DFT results

Formula; Symmetry; Case; Functional; Lowest direct r2SCAN+G0W0 bandgap [eV]; r2SCAN-based G0W0 direct–fundamental gap difference [eV]; experiment
zinc-blende lithium bromide; -; start: r²SCAN; G₀W₀@r2SCAN; 7.99; 0.00; LiBr (rock salt, Fm-3m): band gap 7.6 eV (mostly low-temperature values)
SnS; Pmn21; -; G₀W₀@r2SCAN; 1.45; 0.02; SnS (orthorhombic, Pnma): smallest direct gap 1.3 eV (approximate)
ZnIn2Se4; I-4; start: r²SCAN; G₀W₀@r2SCAN; 2.22; 0.00; smallest direct gap 1.82 eV (thiogallate, 300 K, optical)
Sr2Sb2O2Se3; C2/c; start: r²SCAN; G₀W₀@r2SCAN; 2.51; 0.00; Sr2Sb2O2Se3 (P21/c): band gap 1.72 eV (powder, diffuse reflectance)
Rb2In2H3; C2/m; start: r²SCAN; G₀W₀@r2SCAN; 1.30; 0.06; -
CsAlTiO4; F-43m; start: r²SCAN; G₀W₀@r2SCAN; 6.93; 0.06; -
CaZn2P2; P-3m1; start: r²SCAN; G₀W₀@r2SCAN; 2.04; 0.30; -
La2GeI2; R-3m; -; G₀W₀@r2SCAN; 0.85; 0.05; -
ordered In0.5Ga0.5Se; R3m; -; G₀W₀@r2SCAN; 1.55; 0.00; -
LiHf2N3; Cmcm; -; G₀W₀@r2SCAN; 1.66; 0.00; -
vacancy-ordered double perovskite Rb2TiI6; -; start: r²SCAN; G₀W₀@r2SCAN; 2.19; 0.00; -
Be2(CO3)F2; Pba2; start: r²SCAN; G₀W₀@r2SCAN; 11.02; 0.33; -
RaZrS3; Pm-3m; -; G₀W₀@r2SCAN; 1.93; 0.36; -
wolframite indium tantalate; -; start: r²SCAN; G₀W₀@r2SCAN; 5.86; 0.20; -
cesium calcium chloride (CsCaCl3); R-3c; -; G₀W₀@r2SCAN; 8.56; 0.00; -
PbTeS3; Pnma; start: r²SCAN; G₀W₀@r2SCAN; 1.04; 0.07; -
ordered Cs1.5Li1.5As; R-3m; start: r²SCAN; G₀W₀@r2SCAN; 2.55; 0.37; -
NaHSO4·H2O; Cc; start: r²SCAN; G₀W₀@r2SCAN; 9.69; 0.00; -
double perovskite cesium sodium scandium chloride; Fm-3m; -; G₀W₀@r2SCAN; 7.42; 0.00; -
Li2ZrTeO6; R3; start: r²SCAN; G₀W₀@r2SCAN; 5.99; 0.36; -
wolframite indium niobate; -; -; G₀W₀@r2SCAN; 5.17; 0.11; -
Sr4N2BrF; R-3m; -; G₀W₀@r2SCAN; 3.11; 0.11; -
RbInH2; Pmma; -; G₀W₀@r2SCAN; 1.78; 0.00; -
Li5SiN3; Imm2; start: r²SCAN; G₀W₀@r2SCAN; 4.39; 0.00; -
Ca3PdBr4; P-3m1; start: r²SCAN; G₀W₀@r2SCAN; 1.79; 0.01; -
Bi2Hf2S7; P-3m1; start: r²SCAN; G₀W₀@r2SCAN; 2.08; 0.47; -
Li2SiAs2; Fdd2; start: r²SCAN; G₀W₀@r2SCAN; 2.59; 0.10; -
NaLaO2; I41/amd; start: r²SCAN; G₀W₀@r2SCAN; 5.19; 0.00; -
Cs2NaP; P63/mmc; -; G₀W₀@r2SCAN; 1.29; 0.07; -
α-CdSO4; Pmn21; -; G₀W₀@r2SCAN; 6.74; 0.34; -
cubic perovskite strontium germanate; -; -; G₀W₀@r2SCAN; 3.32; 0.74; smallest direct gap 3.5 eV (cubic perovskite)
Ca3As4; P21/c; start: r²SCAN; G₀W₀@r2SCAN; 1.31; 0.39; -